Calculated properties

[Boltzmann equation in r²SCAN+U] YMnFeO5 in Pbam: wave-like tunneling fraction of the lattice thermal conductivity at 300 K from the Boltzmann transport equation with r2SCAN+U = 5.43 %, mean relative phonon linewidth at 300 K (r2SCAN+U) = 1.4 %
[Boltzmann equation in r²SCAN+U] orthorhombic Ba₃CdCo₂O₆ in Pnma: wave-like tunneling fraction of the lattice thermal conductivity at 300 K from the Boltzmann transport equation with r2SCAN+U = 28.00 %, mean fractional linewidth ⟨Γ/ω⟩ at T = 300 K from the r2SCAN+U phonon Boltzmann equation = 5.40 %
[Boltzmann equation in r²SCAN+U] Ac2Cu2O5 in Pbam: wave-like tunneling fraction of the lattice thermal conductivity at 300 K from the Boltzmann transport equation with r2SCAN+U = 27.34 %, mean relative phonon linewidth at 300 K (r2SCAN+U) = 5.1 %
[Boltzmann equation in r²SCAN+U] triclinic La₃Mo₂O₁₀ in P1: wave-like tunneling fraction of the lattice thermal conductivity at 300 K from the Boltzmann transport equation with r2SCAN+U = 16.85 %, mean relative phonon linewidth at 300 K (r2SCAN+U) = 3.0 %
[Boltzmann equation in r²SCAN+U] monoclinic Cu₁₃Mg₆Co₃RhSb₃O₂₆ in C2: wave-like tunneling fraction of the lattice thermal conductivity at 300 K from the Boltzmann transport equation with r2SCAN+U = 3.56 %, mean fractional linewidth ⟨Γ/ω⟩ at T = 300 K from the r2SCAN+U phonon Boltzmann equation = 0.98 %, average lattice thermal conductivity at 300 K from the Boltzmann transport equation with r2SCAN+U = 19.55 W/m·K, orientationally averaged lattice contribution to the thermal conductivity for a crystallite size of 50 nm at 300 K (DFT+U, r2SCAN functional) = 7.4 W/m·K
[Boltzmann equation in r²SCAN+U] monoclinic Zn₂Ni₃O₈ in C2/m: wave-like tunneling fraction of the lattice thermal conductivity at 300 K from the Boltzmann transport equation with r2SCAN+U = 1.75 %, κL,max/κL,min at 300 K from the r²SCAN+U phonon BTE = 1.75, r2SCAN+U BTE phonon thermal conductivity κph in the direction of poorest heat conduction at 300 K = 12.72 W/m·K, mean fractional linewidth ⟨Γ/ω⟩ at T = 300 K from the r2SCAN+U phonon Boltzmann equation = 1.10 %, average lattice thermal conductivity at 300 K from the Boltzmann transport equation with r2SCAN+U = 17.47 W/m·K
[Boltzmann equation in r²SCAN+U+rVV10] hexagonal BeCo₂O₄ in P6₃mc: wave-like tunneling fraction of the lattice thermal conductivity at 300 K from the Boltzmann transport equation with r2SCAN+U = 1.00 %, r2SCAN+U BTE phonon thermal conductivity κph in the direction of poorest heat conduction at 300 K = 65.05 W/m·K, κL,max/κL,min at 300 K from the r²SCAN+U phonon BTE = 1.02, mean fractional linewidth ⟨Γ/ω⟩ at T = 300 K from the r2SCAN+U phonon Boltzmann equation = 0.20 %, average lattice thermal conductivity at 300 K (dispersion-corrected r2SCAN+U) = 65.8 W/m·K
[Boltzmann equation in r²SCAN+U] majindeite (Mg₂Mo₃O₈): wave-like tunneling fraction of the lattice thermal conductivity at 300 K from the Boltzmann transport equation with r2SCAN+U = 2.00 %, maximum-to-minimum directional phonon thermal conductivity ratio at 300 K from r²SCAN+U = 1.9, smallest principal value of the r2SCAN+U lattice thermal conductivity tensor at 300 K = 12.07 W/m·K, mean relative phonon linewidth at 300 K (r2SCAN+U) = 0.8 %, average lattice thermal conductivity at 300 K from the Boltzmann transport equation with r2SCAN+U = 19.11 W/m·K
[Boltzmann equation in r²SCAN+U] LuTiO₃ perovskite: wave-like tunneling fraction of the lattice thermal conductivity at 300 K from the Boltzmann transport equation with r2SCAN+U = 11.09 %, mean fractional linewidth ⟨Γ/ω⟩ at T = 300 K from the r2SCAN+U phonon Boltzmann equation = 2.52 %
[Boltzmann equation in r²SCAN+U] BiMnGaO5 in Pbam: wave-like tunneling fraction of the lattice thermal conductivity at 300 K from the Boltzmann transport equation with r2SCAN+U = 11.21 %, mean relative phonon linewidth at 300 K (r2SCAN+U) = 2.0 %
[Boltzmann equation in r²SCAN+U] orthorhombic RaNiO(O₂) in Cmc2₁: wave-like tunneling fraction of the lattice thermal conductivity at 300 K from the Boltzmann transport equation with r2SCAN+U = 12.00 %, mean relative phonon linewidth at 300 K (r2SCAN+U) = 5.0 %
[Boltzmann equation in r²SCAN+U] NiTi2O5 in Cmcm: wave-like tunneling fraction of the lattice thermal conductivity at 300 K from the Boltzmann transport equation with r2SCAN+U = 7.53 %, mean fractional linewidth ⟨Γ/ω⟩ at T = 300 K from the r2SCAN+U phonon Boltzmann equation = 3.03 %
[Boltzmann equation in r²SCAN+U] monoclinic Lu₂MoO₆ in C2/c: wave-like tunneling fraction of the lattice thermal conductivity at 300 K from the Boltzmann transport equation with r2SCAN+U = 20.73 %, κL,max/κL,min at 300 K from the r²SCAN+U phonon BTE = 1.48, r2SCAN+U BTE phonon thermal conductivity κph in the direction of poorest heat conduction at 300 K = 2.28 W/m·K, mean relative phonon linewidth at 300 K (r2SCAN+U) = 2.5 %, isotropically averaged lattice contribution to the thermal conductivity at 300 K (DFT+U, r2SCAN functional) = 2.72 W/m·K
[Boltzmann equation in r²SCAN+U] hexagonal NaCoO₂ in P6₃mc: wave-like tunneling fraction of the lattice thermal conductivity at 300 K from the Boltzmann transport equation with r2SCAN+U = 0.00 %, κL,max/κL,min at 300 K from the r²SCAN+U phonon BTE = 4.54, r2SCAN+U BTE phonon thermal conductivity κph in the direction of poorest heat conduction at 300 K = 10.70 W/m·K, mean fractional linewidth ⟨Γ/ω⟩ at T = 300 K from the r2SCAN+U phonon Boltzmann equation = 0.70 %, average lattice thermal conductivity at 300 K from the Boltzmann transport equation with r2SCAN+U = 35.95 W/m·K, orientationally averaged lattice contribution to the thermal conductivity for a crystallite size of 20 nm at 300 K (DFT+U, r2SCAN functional) = 13.5 W/m·K [observed: NaCoO2 (R-3m): thermal conductivity = 37 W/(m K) (in the basal plane, 300 K)]
[Boltzmann equation in r²SCAN+U] orthorhombic KCoMn₂O₆ in Cmcm: wave-like tunneling fraction of the lattice thermal conductivity at 300 K from the Boltzmann transport equation with r2SCAN+U = 2.00 %, mean relative phonon linewidth at 300 K (r2SCAN+U) = 0.8 %
[Boltzmann equation in r²SCAN+U] orthorhombic Zn₂VO₄ in Imma: wave-like tunneling fraction of the lattice thermal conductivity at 300 K from the Boltzmann transport equation with r2SCAN+U = 9.58 %, mean relative phonon linewidth at 300 K (r2SCAN+U) = 3.6 %
[Boltzmann equation in r²SCAN+U] trigonal Rb₄Cu₆O₅ in P31m: wave-like tunneling fraction of the lattice thermal conductivity at 300 K from the Boltzmann transport equation with r2SCAN+U = 34.00 %, κL,max/κL,min at 300 K from the r²SCAN+U phonon BTE = 1.46, r2SCAN+U BTE phonon thermal conductivity κph in the direction of poorest heat conduction at 300 K = 0.42 W/m·K, mean fractional linewidth ⟨Γ/ω⟩ at T = 300 K from the r2SCAN+U phonon Boltzmann equation = 4.90 %, isotropically averaged lattice contribution to the thermal conductivity at 300 K (DFT+U, r2SCAN functional) = 0.55 W/m·K
[Boltzmann equation in r²SCAN+U] triclinic Rb₆MnInO₆ in P1̄: wave-like tunneling fraction of the lattice thermal conductivity at 300 K from the Boltzmann transport equation with r2SCAN+U = 41.56 %, mean fractional linewidth ⟨Γ/ω⟩ at T = 300 K from the r2SCAN+U phonon Boltzmann equation = 6.21 %
[Boltzmann equation in r²SCAN+U] rhombohedral NiMnO₃ in R3c: wave-like tunneling fraction of the lattice thermal conductivity at 300 K from the Boltzmann transport equation with r2SCAN+U = 1.00 %, mean fractional linewidth ⟨Γ/ω⟩ at T = 300 K from the r2SCAN+U phonon Boltzmann equation = 0.80 %
[Boltzmann equation in r²SCAN+U] rhombohedral MgMnTi₂O₆ in R3: wave-like tunneling fraction of the lattice thermal conductivity at 300 K from the Boltzmann transport equation with r2SCAN+U = 5.97 %, mean fractional linewidth ⟨Γ/ω⟩ at T = 300 K from the r2SCAN+U phonon Boltzmann equation = 2.17 %
[Boltzmann equation in r²SCAN+U+rVV10] orthorhombic NiGaAlO₄ in Imma: wave-like tunneling fraction of the lattice thermal conductivity at 300 K from the Boltzmann transport equation with r2SCAN+U = 2.15 %, mean fractional linewidth ⟨Γ/ω⟩ at T = 300 K from the r2SCAN+U phonon Boltzmann equation = 0.82 %
[Boltzmann equation in r²SCAN+U] monoclinic Na₂PbNiO₄ in P2/m: wave-like tunneling fraction of the lattice thermal conductivity at 300 K from the Boltzmann transport equation with r2SCAN+U = 4.68 %, mean relative phonon linewidth at 300 K (r2SCAN+U) = 2.6 %
[Boltzmann equation in r²SCAN+U] orthorhombic NiB₄O₇ in Ama2: wave-like tunneling fraction of the lattice thermal conductivity at 300 K from the Boltzmann transport equation with r2SCAN+U = 2.53 %, mean fractional linewidth ⟨Γ/ω⟩ at T = 300 K from the r2SCAN+U phonon Boltzmann equation = 0.72 %
[Boltzmann equation in r²SCAN+U] orthorhombic WOF₃ in P2₁2₁2₁: wave-like tunneling fraction of the lattice thermal conductivity at 300 K from the Boltzmann transport equation with r2SCAN+U = 10.30 %, mean relative phonon linewidth at 300 K (r2SCAN+U) = 2.5 %
[Boltzmann equation in r²SCAN+U] triclinic BaCuO₂(O₂) in P1̄: wave-like tunneling fraction of the lattice thermal conductivity at 300 K from the Boltzmann transport equation with r2SCAN+U = 7.86 %, mean fractional linewidth ⟨Γ/ω⟩ at T = 300 K from the r2SCAN+U phonon Boltzmann equation = 3.88 %